Calculations on monoclinic CoCrP2(0 1 0) surface in P21/m, no. 11 (9.2 Å film) with DFT-LDA (remark: doubtful: it includes the strain energy of another functional's geometry) yield a surface energy σ of 2.6 J/m2.
Calculations on a neutral Ba vacancy (next to 1 Ge and 3 Si) in Ba4SiGe in R-3m (24-atom cell) with GGA-PBEsol (remark: doubtful: the moment doesn't fit the electron count, so bands are partly filled on this k-mesh) yield a net spin magnetic moment per cell of 0.648 μ_B and a largest atomic spin magnetic moment of 0.065 μ_B.
Calculations on monoclinic Co3Ni8(1 0 0) surface in C2/m, no. 12 (3.8 Å film) with r²SCAN yield an E_vac − EF of 4.7 eV.
Calculations on monoclinic Pt5Al(1 0 0) surface in C2/m, no. 12 (11.5 Å film) with DFT-LDA (remark: doubtful: it includes the strain energy of another functional's geometry) yield a surface energy σ of 2.0 J/m2.
Calculations on monoclinic Pb8Se3S3 in C2/m, no. 12 with GGA-PBEsol yield a DOS within ~0.4 eV of EF of 0.357 states/eV per atom.
With r²SCAN, we obtain for a Co(Fe) center in L12 Fe3Ge (1 in 24) a length of lattice vector a of 3.666 Å, a mean dopant-site bond length (CN = 12) of 2.586 Å and a relative change in volume per atom of 0.016 %.
With HSE, we obtain for rhombohedral ScRh4Ga3 in R-3m, no. 166 (remark: doubtful: it includes the strain energy of another functional's geometry) a heat of formation of -1.1 eV atom⁻¹.
Calculations on monoclinic InAl3P4(0 1 0) surface in Cm, no. 8 (3.9 Å film) with HISS yield a valence band maximum below the vacuum level of 6.6 eV.
Calculations on a (100) film of YPdAs (about 14 Å thick (on the ordered crystal's own axes), with Sc for the outermost Y) with r²SCAN yield a DOS within ~0.2 eV of EF of 0.199 states/eV per atom.
Calculations on hexagonal NbAuSe2 in P63/mmc, no. 194 with GGA-PBEsol yield a bulk elastic modulus of 97 GPa.
With HSEsol, we obtain for the (110) surface of NiAlS2 in I-42d (7.3 Å film) a total magnetic moment per atom of 0.2 Bohr magnetons per atom.
With r²SCAN+SOC, we obtain for a neutral Al(Rh) center (site 4 of 5) in tetragonal Rh14CuAl in P4/mmm, no. 123 (32-atom cell, from the pure elements) (remark: doubtful: it includes the strain energy of another functional's geometry) a defect formation enthalpy ΔHf of -2.2 eV.
With DFT-LDA, we obtain for Zn substituting for Pd in PtPdCu6 in P4/mmm (1 in 4) (remark: doubtful: it includes the strain energy of another functional's geometry) a substitutional energy of -0.3 eV.
With SOGGA, we obtain for monoclinic MgPd2Ag6 in C2/m, no. 12 a DOS within ~0.2 eV of EF of 0.280 states/eV per atom.
With GGA-PBEsol, we obtain for a neutral V(Co) center (site 2 of 2) in rhombohedral barium cobaltite in R-3m, no. 166 (30-atom cell) a DOS within ~0.4 eV of EF of 0.507 states/eV per atom, a near-EF spin polarization of -74.09 %, a net spin magnetic moment per cell of 9 μ_B and a largest atomic spin magnetic moment of 1.348 μ_B.
With HSE, we obtain for a neutral Ag(Al) center (5-fold site) in tetragonal BaAgAl3 in I4mm, no. 107 (25-atom cell) a DOS within ~0.4 eV of EF of 0.355 states/eV per atom.
With HSE, we obtain for Cd3HgS4 in Amm2 a V/N of 26 A^3/atom.
Calculations on tetragonal CeScSi in I4/mmm, no. 139 with PBEsol+SOC yield a total magnetic moment per atom of 0.3 Bohr magnetons per atom.
Calculations on tetragonal Ti3VFe4(1 1 0) surface in P4/mmm, no. 123 (8.2 Å film) with r²SCAN (remark: doubtful) yield a total magnetic moment per atom of 0.3 Bohr magnetons per atom.
Calculations on an Au(Si) center in trigonal tantalum disilicide in P3212, no. 153 (1 in 18) with r²SCAN+D3(BJ) yield a DOS within ~0.4 eV of EF of 0.263 states/eV per atom.
Calculations on ZrMo2O8 in P-3m1 with SCAN+rVV10 (remark: doubtful: it relaxed to a cell whose proportions differ from the given one's by over 8%) yield a V/N of 15 A^3/atom. Experiment gives ZrMo2O8 (C2/c) a volume of 13.00 Å³/atom (diffraction).
With EAM (force field), we obtain for the (110) surface of TiMo2 in I4/mmm (6.6 Å film) a surface energy σ of 1.9 J/m2.
With HSE, we obtain for a Si(C) center (next to 3 Ta and 3 V) in rhombohedral TaNbVC2 in R3m, no. 160 (1 in 14) a DOS within ~0.4 eV of EF of 0.282 states/eV per atom.
With r²SCAN, we obtain for a Hf(Ti) center in tetragonal Ti2Rh4Ni2B in I4/mmm, no. 139 (1 in 8) a substitutional energy of -0.6 eV.